First-principles data

The (10-10) surface of Y4Zn3Al [R-3m] (7.2 Å film) was studied in LDA (remark: doubtful: it includes the strain energy of another functional's geometry), where its specific surface energy equals 1.6 J/m2.

Within r²SCAN, a neutral Sr interstitial (Sr<sub>i</sub>) in SrLa<sub>4</sub>Te<sub>5</sub> [I4/mmm] (30-atom cell) is found to have a largest host-atom relaxation distance of 0.412 Å.

Within GGA-PBEsol, Au<sub>3</sub>In<sub>5</sub>Sn(100) [Imm2] (9.2 Å film) is found to have a workfunction of 4.3 eV.

Within r²SCAN, ordered Cd<sub>0.25</sub>Zn<sub>0.75</sub>S<sub>0.5</sub>Se<sub>0.5</sub>(010) [Cm] (9.9 Å film) is found to have a theoretical min. direct gap of 2.331 eV.

Within r²SCAN, ordered In<sub>0.5</sub>Ga<sub>1.5</sub>NSb [C2] is found to have a lattice parameter a of 11.63 Å, a unit-cell parameter b of 5.392 Å, a lattice constant c of 5.538 Å and a lattice parameter β (conventional cell) of 116.3 °.

Cd<sub>5</sub>HgS<sub>3</sub>Se<sub>3</sub> [Cm] was studied in LDA (remark: doubtful: it includes the strain energy of another functional's geometry), where its energy of mixing ΔE<sub>mix</sub> (reference states: Hg<sub>2</sub>SSe and Cd<sub>2</sub>SSe, both in space group R3m) equals 1.381 meV per atom.

In the lab, Sr2SnO4 (Cmce) shows an optical gap of 4.6 eV (roughly, at an unstated temperature, by optical absorption). Sr<sub>2</sub>SnO<sub>4</sub> [P4<sub>2</sub>/ncm] was studied in r²SCAN+D3(BJ), where its theoretical largest gap near E<sub>F</sub> equals 3.709 eV and its theoretical HOMO-LUMO gap equals 3.709 eV.

The (11-20) surface of La4Te3S [R-3m] (6.5 Å film) was studied in r²SCAN+rVV10 (remark: doubtful: it includes the strain energy of another functional's geometry), where its specific surface energy equals 0.9 J/m2.

ZrPtNiPd<sub>3</sub> [R3m] was studied in EAM (force field) (remark: doubtful: the cell and its end members may not have kept one structure), where its energy of mixing ΔE<sub>mix</sub> (reference states: ZrPtNi<sub>4</sub> and ZrPtPd<sub>4</sub>, both in space group F-43m) equals 47.52 meV per atom.

Ta<sub>8</sub>Ag(110) [I4/mmm] (13.6 Å film) was studied in MS-PBEl, where its density of states within about 0.2 eV of the Fermi energy equals 1.070 states/eV per atom.

Within GGA-PBEsol, V<sub>5</sub>Pd [C2/m] is found to have a Debye characteristic temperature from elastic data of 436.2 K.

LaAuO<sub>3</sub>(100) [P2<sub>1</sub>/m] (15.3 Å film) was studied in GGA-PBEsol, where its electron affinity equals 2.6 eV.

Substitutional Pb on the Mo site (Pb<sub>Mo</sub>) in TaMo<sub>2</sub> [I4/mmm] (1 in 18) was studied in GGA-PBEsol (remark: doubtful), where its energy of substitution equals 3.0 eV.

A neutral N vacancy (site 2 of 3) in In2NAs [P1] (24-atom cell, from the pure elements) was studied in r²SCAN+D3(BJ), where its E<sub>form</sub> equals 1.5 eV.

ScSbSe(110) [P4/nmm] (13.4 Å film) was studied in SCAN+rVV10, where its workfunction equals 3.9 eV.

Within GAM, a (010) film of MgCdZnTe3 (about 9 Å thick (on the ordered crystal's own axes), with Se for the outermost Te) is found to have an electron affinity of 3.8 eV.

Ru substituting for Sn in rock-salt SnTe [Fm-3m] (1 in 16) was studied in r²SCAN, where its theoretical HOMO-LUMO gap equals 0.000 eV.

Within GGA-PBEsol, the (10-10) surface of Hf2AsP [R-3m] (5.3 Å film) is found to have a nearest-neighbor distance averaged over all atoms of 2.526 Å, a height difference between the highest and lowest nuclei in the film of 4.465 Å and a shortest interatomic distance d<sub>min</sub> of 2.385 Å.

Within r²SCAN, Ga<sub>3</sub>Al<sub>3</sub>NAs<sub>5</sub> [Pm] is found to have a lattice parameter a of 5.397 Å, a unit-cell parameter b of 3.853 Å and a lattice constant c of 11.72 Å.

Within r²SCAN, Sc<sub>2</sub>TiZn<sub>6</sub>(10-10) [P6/mmm] (19.2 Å film) is found to have a nearest-neighbor distance averaged over all atoms of 2.604 Å, a height difference between the highest and lowest nuclei in the film of 17.14 Å and a shortest interatomic distance d<sub>min</sub> of 2.444 Å.

C substituting for P (site 3 of 3) in InAl3P3As [Pmm2] (1 in 12) was studied in HSE06, where its theoretical largest gap near E<sub>F</sub> equals 1.783 eV and its theoretical HOMO-LUMO gap equals 0.000 eV.

Within r²SCAN, the (100) surface of Au3Al2 [Pnma] (17.9 Å film) is found to have a nearest-neighbor distance averaged over all atoms of 2.560 Å, a height difference between the highest and lowest nuclei in the film of 17.43 Å and a shortest interatomic distance d<sub>min</sub> of 2.518 Å.

The (100) surface of HfPt3Pd4 [Immm] (9.8 Å film) was studied in r²SCAN+D3(BJ), where its density of states within about 0.2 eV of the Fermi energy equals 0.852 states/eV per atom.

MgTi2Pd9 [P4/mmm] was studied in TASK, where its density of states within about 0.4 eV of the Fermi energy equals 0.525 states/eV per atom.

Within MS-PBEl, AgAl(001) [Fd-3m] (6.0 Å film) (remark: doubtful) is found to have a workfunction of 4.3 eV.

Ti<sub>3</sub>C<sub>2</sub>O(010) [C2/m] (4.5 Å film) was studied in HISS, where its density of states within about 0.2 eV of the Fermi energy equals 0.215 states/eV per atom.

Ca<sub>2</sub>MgMoO<sub>6</sub> [Fm-3m] was studied in GGA-PBEsol, where its mean atomic volume equals 12 Å^3/atom.

Within r²SCAN, W6PdIr [Pm-3] is found to have a ΔH<sub>f</sub> of 0.1 eV atom⁻¹.

A (001) slab of Ta<sub>2</sub>Rh<sub>2</sub>In (about 8 Å thick (on the ordered crystal's own axes), with Mo for the outermost Ta) was studied in MS-PBEl, where its density of states within about 0.2 eV of the Fermi energy equals 1.401 states/eV per atom.

A two-dimensional (2D) nanosheet of AgHS [Aem2] (4 layers) was studied in LDA, where its ionization potential (IP) equals 5.3 eV.

Within PET-OMat-S (machine-learned potential), FeCo<sub>3</sub>Ni<sub>4</sub> [R3m] is found to have an incompressibility of 179 GPa.

Ir<sub>3</sub>Al<sub>4</sub> [R-3m] was studied in r²SCAN, where its lattice parameter a equals 4.213 Å and its lattice constant c equals 20.22 Å.